Computed values

With DFT-HSE06, we obtain for K3MoO4 (Pmn21) a calculated smallest valence-to-conduction band separation at the same k-point of 1.85 eV. Calculations on Ge2O7SrTi (C2) with DFT-r2SCAN yield a shortest Ge–O distance of 1.72 angstrom, a shortest Ti–O distance of 1.90 angstrom and a shortest Sr–O distance of 2.39 angstrom. Calculations on Ga2RuSc2 (C2/m) with DFT-r2SCAN yield a ⟨V_Bader⟩(Sc) of 11.8 Å³, a ⟨V_Bader⟩(Ru) of 23.6 Å³ and a ⟨V_Bader⟩(Ga) of 21.5 Å³. Calculations on CuSb2F8 (C2/m) with r2SCAN+U+rVV10 yield a ⟨V_Bader⟩(Cu) of 9.7 Å³, a ⟨V_Bader⟩(Sb) of 17.0 Å³ and a ⟨V_Bader⟩(F) of 15.1 Å³. Calculations on Fe4Ge2Lu (Pnnm) with DFT-r2SCAN yield a volume scaling exponent of the magnetic moment of 0.82 and a bulk modulus −V(∂P/∂V) of 125 GPa. Experimentally, Fe4Ge2Lu (ZrFe4Si2-type, P42/mnm) has a bulk modulus of 160 GPa (high-pressure powder x-ray diffraction). With DFT-r2SCAN, we obtain for CrN6Th3 (Cmc21) a c-axis hole effective mass of 0.81 m_e, a hole effective mass along the b axis of 4.0 m_e and an effective mass of holes in the a direction of 9.2 m_e. Calculations on La4Si2Sn5 (P2/m) with DFT-r2SCAN yield a mean atoms-in-molecules (AIM) charge on La of 1.40 e, a mean atoms-in-molecules (AIM) charge on Sn of -0.72 e and a mean atoms-in-molecules (AIM) charge on Si of -0.98 e. With DFT-r2SCAN, we obtain for Ga3Ir4NbY2 (P-4m2) a shortest Ir–Ga distance of 2.48 angstrom, a shortest Nb–Ir distance of 2.56 angstrom and a shortest Y–Ga distance of 3.12 angstrom. Calculations on N2STi2 (P63/mmc) with DFT-r2SCAN yield a shear modulus μ of 71.3 GPa, a tensile modulus of 189 GPa, a ν of 0.33, a D_calc of 4.30 g/cm3, a bulk modulus −V(∂P/∂V) of 182 GPa and a universal anisotropy factor AU of 0.12. Calculations on Al2CuPt4Zn (R-3m) with DFT-r2SCAN yield an aluminum 3p occupation number per atom of 2.4 and a centroid of the occupied Al 3p PDOS (EF = 0) of -4.90 eV. Calculations on Ag2F4Li (Fddd) with DFT-r2SCAN yield a shortest Li–F distance of 1.83 angstrom and a shortest Ag–F distance of 2.18 angstrom. Calculations on Cu2SnTe3 (Imm2) with r2SCAN+rVV10 yield a reflectivity at 450 nm of 39 %, a reflectivity at 550 nm of 35 %, a reflectivity at 633 nm of 31 % and a reflectivity at 650 nm of 31 %. Calculations on Ac2N6PaPu (P21/c) with DFT-HSE06 yield a calculated band gap of 1.86 eV. Calculations on AgIn4Rh5 (P4/mmm) with DFT-HSE06 yield a calculated band gap of 0.00 eV. Calculations on F7Pu2Rb (Cmmm) with r2SCAN+U yield an atomic volume of 20.0 Å^3/atom. With DFT-r2SCAN, we obtain for CaO6TeTi (P-31c) a hydrostatic pressure coefficient of the energy gap of 15.9 meV/GPa, a calculated change in band gap per unit volumetric strain of -1.58 eV, a calculated rate of change of the minimum vertical gap with the natural logarithm of volume of -1.45 eV and a bulk modulus −V(∂P/∂V) of 99.5 GPa. With DFT-r2SCAN, we obtain for CoCuOS (P21/m) a volume scaling exponent of the magnetic moment of 0.13 and a bulk modulus −V(∂P/∂V) of 40.7 GPa. With r2SCAN + spin-orbit coupling, we obtain for Na2AgCdCl5 (Cmc21) a valence-band spin splitting of 77 meV and a spin-orbit-induced spin splitting in the conduction band of 0.00 meV. With DFT-r2SCAN, we obtain for La3O3P (C2/m) a bulk modulus B of 88 GPa. Calculations on C15H13Br4NO4 (P-1) with r2SCAN+rVV10 yield a ⟨V_Bader⟩(C) of 8.7 Å³, a ⟨V_Bader⟩(H) of 6.5 Å³, a ⟨V_Bader⟩(O) of 14.3 Å³, a ⟨V_Bader⟩(N) of 14.5 Å³ and a ⟨V_Bader⟩(Br) of 34.6 Å³. With DFT-r2SCAN, we obtain for Y6CP2 (P21/c) an unscreened plasma frequency of 1.27 eV, a Fermi-surface rms average of vF of 1.89 ×10⁵ m/s, a resistivity–mean free path product (ρλ) of 63.3 ×10⁻¹⁶ Ω m², an ωp,min of 1.20 eV, a largest principal value of ωp of 1.39 eV and a resistivity–mean free path product along the best axis of 52.5 ×10⁻¹⁶ Ω m². With DFT-r2SCAN, we obtain for AgAu3Sn4Sr2 (P-4m2) a calculated fundamental gap including spin–orbit effects of 0.00 eV. Calculations on Au2KTe2Tl (P-3m1) with DFT-HSE06 yield a calculated band gap of 0.00 eV. Calculations on Ca2NpS4 (Pbam) with DFT-r2SCAN yield an E_form of -2.16 eV atom⁻¹.